DFT results

When a L10 NiPt(1 0 1) slab in P4/mmm, #123 (13.0 Å thick) is calculated with r²SCAN, the net spin moment is 0.70 μB per atom.
When a B20 manganese silicide(0 0 1) slab (8.9 Å thick) is calculated with DFT-LDA, the net spin moment is 0.67 μB per atom.
When a cubic manganese disulphide(0 0 1) slab in Pa-3, #205 (5.5 Å thick) is calculated with GGA-PBE, the net spin moment is 1.00 μB per atom.
We ran r2SCAN+rVV10 on a rhombohedral Co2Ni2Cu(10-11) slab in R-3m, #166 (4.2 Å thick) and found that its net spin moment is 1.11 μB per atom.
We ran RPBE on hexagonal VNbC2 in P-6m2, #187 and found that its net spin moment is 0.15 μB per atom.
Experimentally, Mn3As2 (C2/m) has a net moment of 0.198 μB/atom (in a field of 10 kOe, at a low temperature, by magnetometry, on a powder). When monoclinic Mn3As2 in C2/m, #12 is calculated with DFT-LDA, the net spin moment is 1.04 μB per atom.
We ran GGA-PBE on monoclinic Fe2GaN in P2_1, #4 and found that its net spin moment is 0.48 μB per atom.
We ran GGA-PBEsol on the (001) surface of rock-salt MnO in Fm-3m (8.7 Å film) (remark: not the ground state) and found that its net spin moment is 2.35 μB per atom.
We ran GGA-PBE on a bcc elemental iron(0 0 1) slab in Im-3m, #229 (9.9 Å thick) and found that its net spin moment is 2.61 μB per atom.
When orthorhombic HfNbVTiO8 in Pmmm, #47 is calculated with GGA-PBE, the net spin moment is 0.15 μB per atom.
We ran DFT-LDA on orthorhombic Ni6CuAu5 in Pmm2, #25 (remark: doubtful) and found that its net spin moment is 0.14 μB per atom.
We ran GGA-PBE on a (111) surface slab of elemental tantalum (~10 Å thick, outermost Ta replaced by Ti) and found that its net spin moment is 0.22 μB per atom.
We ran GGA-PBEsol on tetragonal MnPtNi6 in P4/mmm, #123 and found that its net spin moment is 0.81 μB per atom.
We ran rSCAN on MgZnNi4O8 in I-4 and found that its net spin moment is 0.29 μB per atom.
When rhombohedral CoAg in R-3m, #166 is calculated with DFT-LDA, the net spin moment is 0.81 μB per atom.
We ran DFT-LDA on tetragonal Al2MnCu in P4/mmm, #123 and found that its net spin moment is 0.55 μB per atom.
When orthorhombic TaTiNb2O8 in Pmmm, #47 is calculated with LAK, the net spin moment is 0.17 μB per atom.
We ran GGA-PBE on hexagonal AgTiGe in P-62m, #189 and found that its net spin moment is 0.18 μB per atom.
When the (111) surface of L12 Pt3Mn in Pm-3m (4.5 Å film) is calculated with WC, the net spin moment is 1.18 μB per atom.
In experiments on Co (phase not stated), the saturation moment per atom is 1.72 μB (at absolute zero). We ran GGA-PBE on dhcp cobalt metal and found that its net spin moment is 1.63 μB per atom.
We ran GGA-PBEsol on a (110) surface slab of iron platinum (~8 Å thick, outermost Fe replaced by Co) and found that its net spin moment is 1.45 μB per atom.
When the (001) surface of rutile VO2 in P42/mnm (5.6 Å film) is calculated with GGA-PBE, the net spin moment is 0.33 μB per atom.
When hexagonal NiFe2Co in P-6m2, #187 is calculated with r²SCAN, the net spin moment is 1.98 μB per atom.
We ran RPBE on tetragonal HfCoNiSi2 in I-4m2, #119 and found that its net spin moment is 0.14 μB per atom.